Calculated properties

Be3Ga (space group P-6m2) by PBEsol => volume per atom 11.0 A^3/atom
Co3RhAl4 (space group Im-3m), biaxial ε∥ = -0.75%, (110) plane by PBE => volume per atom 12.0 A^3/atom
ScSb5O12 (space group R-3m) by PBEsol => volume per atom 13.2 A^3/atom
HfPI (space group P3m1) by PET-MAD-S 1.6+D3(BJ) (machine-learned potential) => volume per atom 27.0 A^3/atom
2H-BaMnO3 (space group P6_3/mmc) by MACE-MPA-0+D3(BJ) (machine-learned potential) => volume per atom 14.1 A^3/atom; vs expt.: volume = 13.54 Å³/atom (diffraction)
HfSiC2 (space group P3m1) by r²SCAN => volume per atom 13.0 A^3/atom
Ti2NbMoN4 (space group P3m1), [1-100] axis strained uniaxially by +0.5% by SevenNet-l3i5 (machine-learned potential) => volume per atom 10.5 A^3/atom
Hg2BiBr (space group P3m1) by PBEsol+D3(BJ) => volume per atom 30.2 A^3/atom
Hg2H (space group P-3m1) by r²SCAN => volume per atom 18.4 A^3/atom
HfSSe (space group P2/m), biaxial ε∥ = -1.5%, (100) plane by rev-vdW-DF2 => volume per atom 23.1 A^3/atom
SnSrTiZrO6 (space group F-43m) by SevenNet-l3i5 (machine-learned potential) => volume per atom 13.5 A^3/atom
LuZn3PAs2 (space group P-6m2), [0001] axis strained uniaxially by +1% by rev-vdW-DF2 => volume per atom 25.7 A^3/atom
Ge4N4OS (space group Cm) by MACE-MPA-0 (machine-learned potential) => volume per atom 14.8 A^3/atom
KAlRu2O6 (space group Imm2) by r²SCAN => volume per atom 10.8 A^3/atom
ScGe2GaTe5 (space group P3m1) by vdW-DF-cx => volume per atom 28.0 A^3/atom
GeSi13 (space group Cm), -1.5% biaxial strain in the (001) plane by MACE-MPA-0 (machine-learned potential) => volume per atom 20.3 A^3/atom
Sr2ZrSnO6 (space group P4/m), +2% biaxial strain in the (001) plane by PBEsol => volume per atom 13.9 A^3/atom
ZrTiCu2 (space group Amm2), biaxial ε∥ = -1.6%, (100) plane by EAM (force field) (remark: doubtful: it relaxed to a cell whose proportions differ from the given one's by over 8%) => volume per atom 15.1 A^3/atom
WMo3S6Se2 (space group Cm) by PBE+D3(BJ) => volume per atom 17.9 A^3/atom
MgO by rev-vdW-DF2 => volume per atom 9.4 A^3/atom; vs expt.: volume = 9.28 Å³/atom (77 K, diffraction)
CuAlTi2O6 (space group R3), biaxial ε∥ = -2.25%, (0001) plane by r2SCAN+D3(BJ)-ATM => volume per atom 9.5 A^3/atom
LiAlTe2 (space group Amm2) by r2SCAN+D3(BJ)-ATM => volume per atom 26.6 A^3/atom
NaCl-type LiH, biaxial ε∥ = -1%, (001) plane by PBEsol => volume per atom 7.7 A^3/atom; vs expt.: unstrained LiH (Fm-3m): volume = 8.45 Å³/atom (diffraction)
AlSb (space group P6_3/mmc) by TPSS => volume per atom 23.5 A^3/atom; vs expt.: AlSb (F-43m): volume = 28.86 Å³/atom (diffraction)